Simulation summary

Crystal & Symmetry & Case & Method & Remark & Result & observed \\
\hline
hexagonal yttrium nickel phosphide (YNiP) & P6$_3$/mmc, No. 194 & (0001) facet, Y-terminated, with NiP beneath & r2SCAN meta-GGA & - & electron work function 3.91 eV & - \\
triclinic PdIBr$_4$ & P$\bar{1}$, No. 2 & - & r2SCAN+rVV10 & - & monolayer electron affinity 5.62 eV; monolayer thickness between outermost atomic centers 5.46 Å; interlayer distance in the bulk crystal 8.40 Å; closest interlayer contact distance 3.53 Å & - \\
orthorhombic lanthanum palladium silicide (La$_4$Pd$_3$Si) & Pmm2, No. 25 & (100) facet, La$_2$PdSi-terminated, with La$_2$Pd$_2$ beneath & r2SCAN meta-GGA & - & electron work function 3.34 eV & - \\
trigonal silver gallium aluminum oxide (Ag$_2$GaAlO$_4$) & P$\bar{3}$m1, No. 164 & (10$\bar{1}$0) facet, AgO$_2$-terminated, with GaAl beneath & r2SCAN meta-GGA & - & surface energy per unit area 0.90 J/m2 & - \\
guanajuatite (Bi$_2$Se$_3$) & - & Se$_\text{i}$, growth conditions giving the lowest defect formation energy & r2SCAN+rVV10 with HSE06 band edges & further charges may be stable & E$_{form}$ at the VBM (q = +4) -0.63 eV; E$_{form}$ at the VBM (q = +3) -0.32 eV; E$_{form}$ at the VBM (q = +2) -0.21 eV; E$_{form}$ at the VBM (q = +1) 0.89 eV; E$_{form}$ at the VBM (q = 0) 1.10 eV; E$_{form}$ at the VBM (q = -1) 2.78 eV & - \\
α-CaF$_2$ & - & (V$_\text{F}$ + V$_\text{F}$) complex & HSE06 hybrid DFT & - & E(2+/+) - E$_{VBM}$ 6.53 eV; E$_{CBM}$ - E(2+/+) 2.92 eV; E(+/0) - E$_{VBM}$ 7.49 eV; E$_{CBM}$ - E(+/0) 1.96 eV; E(0/-) - E$_{VBM}$ 8.54 eV; E$_{CBM}$ - E(0/-) 0.92 eV & - \\
delta-Ni$_3$Sb (001) & - & NiSb-terminated, with 2 Ni beneath & r2SCAN meta-GGA & - & direction-averaged surface stress (tensile positive) 3.7 N/m & - \\
orthorhombic strontium copper oxide (SrCu$_2$O$_3$) & Cmmm, No. 65 & neutral V$_\text{Sr}$, at the Sr-rich extreme & r2SCAN meta-GGA & - & formation energy without structural relaxation 8.39 eV; change in total magnetic moment 0.0 μB & - \\
SiSeS & Cmmm & P on Si's site & r2SCAN+rVV10 with HSE06 band edges & - & ZPL energy for hole capture by the 0 charge state 1.56 eV; structural relaxation energy after a defect of charge 0 captures a hole 0.89 eV; mean energy of the phonons coupled to hole capture by a centre of charge 0 26 meV; S (Huang–Rhys, lower bound) for h⁺ capture at q = 0 33.9; classical barrier for nonradiative hole capture in charge state 0 0.13 eV; PL band maximum ħω_max for radiative capture of a VBM hole in charge state 0 0.67 eV & - \\
rhombohedral SmOF & - & O$_\text{i}$ & r2SCAN with HSE06 band edges & - & N$_{unpaired}$ (q = +2) 0.00; N$_{unpaired}$ (q = +1) 1; N$_{unpaired}$ (q = 0) 0.00; N$_{unpaired}$ (q = -1) 1; N$_{unpaired}$ (q = -2) 0.00 & - \\
PbCrO(BO3) & Pnma & (100) surface, ending in O (out of 3 O) over B, 2 O (out of 3 O) and O, from the bulk band edges & HSE06 hybrid DFT & - & electron affinity (EA) 3.54 eV & - \\
low clinoenstatite MgSiO$_3$ & - & Al$_\text{Mg}$, 4e site (0.25, 0.65, 0.47) & r2SCAN with HSE06 band edges & - & N$_{unpaired}$ (q = +1) 0.00; N$_{unpaired}$ (q = 0) 1; N$_{unpaired}$ (q = -1) 0.00 & - \\
3C-SiC & - & migration of the S$_\text{Si}$–V$_\text{Si}$ pair, 1+ charge state, unpaired electrons: 1 & r2SCAN meta-GGA & this method missed its lab check & activation energy for 3D migration 5.63 eV & - \\
β-SnSe & Cmcm & (131) surface, ending in Sn over Se, from the bulk band edges & r2SCAN+rVV10 & - & VBM depth below vacuum 4.57 eV & SnSe (orthorhombic (GeS-type, Pnma)): ionisation energy = 4.92 eV ((100) face, XPS secondary cut-off) \\
triclinic LaAg(SeO$_4$)$_2$ (01$\bar{1}$) & P$\bar{1}$, No. 2 & O-terminated, with a half-occupied layer of O, LaSe and O beneath & r2SCAN meta-GGA & - & direction-averaged surface stress (tensile positive) 0.9 N/m & - \\
orthorhombic V-Mn-Ni-Pt compound VMnNiPt (100) & Pmmm, No. 47 & MnNi-terminated, with VPt beneath & r2SCAN meta-GGA & - & electron work function 4.04 eV & - \\
HfO2 & Pca21 & Mg on Hf's site next to Ti on Hf's site & PBE0 & - & complex binding energy (Mg$_\text{Hf}^{2-}$ + Ti$_\text{Hf}^{0}$ ⇌ (Mg$_\text{Hf}$-Ti$_\text{Hf}$)$^{2-}$, positive = bound) 0.25 eV; complex binding energy (Mg$_\text{Hf}^{2-}$ + Ti$_\text{Hf}^{-}$ ⇌ (Mg$_\text{Hf}$-Ti$_\text{Hf}$)$^{3-}$, positive = bound) -0.23 eV & - \\
monoclinic AuGe$_2$Se$_2$ & C2/m, No. 12 & - & r2SCAN+rVV10 & - & layer exfoliation energy 19.1 meV/Å^2; energy cost per atom of exfoliating a layer 42 meV per atom; monolayer DOS at E$_F$ 0.26 per eV per atom; monolayer WF 5.50 eV; monolayer thickness between outermost atomic centers 8.31 Å & - \\
β-Ga$_2$O$_3$ & - & N$_\text{i}$ diffusion, 3+ charge state & r2SCAN meta-GGA & - & migration barrier along [0 1 0] 0.66 eV; upper-bound estimate of the (2 0 $\bar{1}$) in-plane migration energy barrier 1.86 eV; upper limit of the migration energy for three-dimensional diffusion 2.00 eV & - \\
tetragonal CmSi$_2$ (001) & I4$_1$/amd, No. 141 & Si-terminated, with Cm beneath & r2SCAN meta-GGA & - & out-of-plane displacement of outer silicon atoms (positive away from the slab centre) -0.12 Å & - \\
ReO3-type ScF$_3$ & - & Zr$_\text{Sc}$, growth conditions giving the lowest defect formation energy & r2SCAN with HSE06 band edges & - & E$_{form}$ at the VBM (q = +1) -6.78 eV; E$_{form}$ at the VBM (q = 0) 0.90 eV & - \\
monoclinic copper zirconium telluride (Cu$_2$ZrTe$_3$) & C2/m, No. 12 & Cu$_\text{i}$, growth conditions giving the lowest defect formation energy & r2SCAN+rVV10 with HSE06 band edges & - & E$_{form}$ at the VBM (q = +1) 0.55 eV; E$_{form}$ at the VBM (q = 0) 0.79 eV; E$_{form}$ at the VBM (q = -1) 1.87 eV & - \\
alpha-SnO & P4/nmm, No. 129 & (In$_\text{Sn}$ + V$_\text{O}$) complex & r2SCAN meta-GGA & - & metastable E(+/0) - E$_{VBM}$ 0.32 eV; metastable E(0/-) - E$_{VBM}$ 0.28 eV & - \\
tetragonal calcium nickel cobalt fluoride (CaNiCoF$_6$) & P4$_2$nm, No. 102 & (110) facet, terminated by 2 F, with F beneath & r2SCAN+U & - & E$_{SS}$ − E$_V$ (filled surface states) 0.41 eV; energy of the lowest unoccupied surface state below the CBM 0.60 eV; direction-averaged surface stress (tensile positive) 0.8 N/m & - \\